Calculated properties

Crystal; Space group; System; Functional; Remark; Result; observed
In5Al3P3As5; Pm; Sb incorporated on the As sublattice (SbAs) (site 5 of 5), substitution level 1/10; hybrid DFT (HSE06); -; "calculated largest Eg near the Fermi energy 1.394 eV; calculated energy gap between occupied and unoccupied states 1.394 eV"; -
magnesium metavanadate; C2/m; Se incorporated on the vanadium sublattice (Se(V)), substitution level 1/6; LDA+U; doubtful; calculated largest Eg near the Fermi energy 1.319 eV; -
Hf2N2O; I4/mmm; P incorporated on the O sublattice (PO), substitution level 1/5; hybrid DFT (HSE06); -; "calculated largest Eg near the Fermi energy 1.138 eV; calculated energy gap between occupied and unoccupied states 0.882 eV; net spin magnetisation per cell 1 Bohr magnetons; maximum local spin moment 0.341 Bohr magnetons"; -
indium gallium aluminum phosphide (InGa2Al3P6); P-4m2; neutral Ga-on-Al antisite defect (GaAl) (site 1 of 2), supercell size: 24 atoms; DD-RSH-CAM; -; "calculated largest Eg near the Fermi energy 2.501 eV; calculated energy gap between occupied and unoccupied states 2.501 eV"; -
In5AlP3As3; P1; -; hybrid DFT (HSE06); -; "calculated largest Eg near the Fermi energy 1.271 eV; calculated energy gap between occupied and unoccupied states 1.271 eV"; -
Al4B3As7; Imm2; Si incorporated on the B sublattice (SiB) (site 2 of 2), substitution level 1/6; hybrid DFT (HSE06); -; "calculated largest Eg near the Fermi energy 1.106 eV; calculated energy gap between occupied and unoccupied states 0.000 eV"; -
yttrium indium aluminum nitride (YInAl2N4); I-4; neutral N vacancy (VN), supercell size: 40 atoms; hybrid DFT (HSE06); -; "calculated largest Eg near the Fermi energy 1.291 eV; calculated energy gap between occupied and unoccupied states 0.815 eV; net spin magnetisation per cell 1 Bohr magnetons; maximum local spin moment 0.056 Bohr magnetons"; -
silver aluminum selenide; P4_2/m; -; r2SCAN+rVV10; -; "calculated largest Eg near the Fermi energy 2.679 eV; calculated energy gap between occupied and unoccupied states 2.679 eV"; AgAlSe2 (I-42d): band gap = 2.55 eV
SnSb4Se7; P-3m1; Ge incorporated on the Sn sublattice (GeSn), substitution level 1/4; hybrid DFT (HSE06); -; "calculated largest Eg near the Fermi energy 0.364 eV; calculated energy gap between occupied and unoccupied states 0.364 eV"; -
magnesium aluminate; Cmcm; Pt incorporated on the Al sublattice (PtAl), substitution level 1/12; AM05; doubtful; calculated largest Eg near the Fermi energy 1.678 eV; -
germanium monoxide; Pca2_1; -; rVV10; -; "calculated largest Eg near the Fermi energy 1.995 eV; calculated energy gap between occupied and unoccupied states 1.995 eV"; -
scheelite lutetium orthovanadate; -; Ag incorporated on the vanadium sublattice (Ag(V)), substitution level 1/4; hybrid DFT (HSE06); doubtful; calculated largest Eg near the Fermi energy 1.803 eV; undoped LuVO4 (I41/amd): band gap = 3.8 eV (single crystal)
osmium tetrachloride; Cmmm; neutral Cl vacancy (VCl) (2-fold site), supercell size: 30 atoms; HSE06+D3(BJ); -; "calculated largest Eg near the Fermi energy 1.418 eV; calculated energy gap between occupied and unoccupied states 1.418 eV; net spin magnetisation per cell 1 Bohr magnetons; maximum local spin moment 1.841 Bohr magnetons"; -
orthorhombic perovskite yttrium scandate; -; Lu incorporated on the Sc sublattice (LuSc), substitution level 1/8; hybrid DFT (HSE06); -; "calculated largest Eg near the Fermi energy 6.280 eV; calculated energy gap between occupied and unoccupied states 6.280 eV"; YScO3 (amorphous): band gap = 6.0 eV (film)
lead tin sulfide (Pb3SnS4); Amm2; neutral Sn-on-S antisite defect (SnS) (next to 5 Pb), supercell size: 24 atoms; revTPSS; -; "calculated largest Eg near the Fermi energy 0.226 eV; calculated energy gap between occupied and unoccupied states 0.000 eV"; -
MgZn2O3; P-3m1; -; hybrid DFT (HSE06); -; "calculated largest Eg near the Fermi energy 3.431 eV; calculated energy gap between occupied and unoccupied states 3.431 eV"; MgZn2O3 (alloy, P63mc): band gap = 3.99 eV (film, optical transmission)
calcium lanthanum niobium oxide (Ca2LaNbO6); R3; -; DD-r2SCANH; -; "calculated largest Eg near the Fermi energy 6.370 eV; calculated energy gap between occupied and unoccupied states 6.370 eV"; -
Cd2Hg2SSe3; R3m; Te incorporated on the Se sublattice (TeSe) (next to 3 Cd and 1 Hg), substitution level 1/12; hybrid DFT (HSE06); -; "calculated largest Eg near the Fermi energy 0.465 eV; calculated energy gap between occupied and unoccupied states 0.465 eV"; -
RuSeTe; P2_13; neutral Te vacancy (VTe), supercell size: 24 atoms; DD-RSH-CAM; -; "calculated largest Eg near the Fermi energy 0.774 eV; calculated energy gap between occupied and unoccupied states 0.774 eV"; -
pseudowollastonite-type strontium metasilicate; -; Nb incorporated on the Si sublattice (NbSi) (site 2 of 2), substitution level 1/6; hybrid DFT (HSE06); -; "calculated largest Eg near the Fermi energy 3.426 eV; calculated energy gap between occupied and unoccupied states 2.351 eV; net spin magnetisation per cell 1 Bohr magnetons"; -
InAl3P3As; R3m; neutral In vacancy (VIn), supercell size: 32 atoms; hybrid DFT (HSE06); doubtful: the moment doesn't fit the electron count, so bands are partly filled on this k-mesh; "calculated largest Eg near the Fermi energy 1.005 eV; calculated energy gap between occupied and unoccupied states 0.000 eV; net spin magnetisation per cell 1.5 Bohr magnetons; maximum local spin moment 0.350 Bohr magnetons"; -
barium gold phosphide (Ba2AuP); R-3m; neutral interstitial Ba (Ba(i)), supercell size: 28 atoms; DD-RSH-CAM; -; calculated largest Eg near the Fermi energy 0.688 eV; -
PbGe4O9; C2; neutral H interstitial, 28-atom cell; MGGAC; -; "calculated largest Eg near the Fermi energy 4.470 eV; calculated energy gap between occupied and unoccupied states 0.000 eV"; -
NaLi2LaBi2 intermetallic; C2/m; -; DD-PBE0; -; "calculated largest Eg near the Fermi energy 0.468 eV; calculated energy gap between occupied and unoccupied states 0.468 eV"; -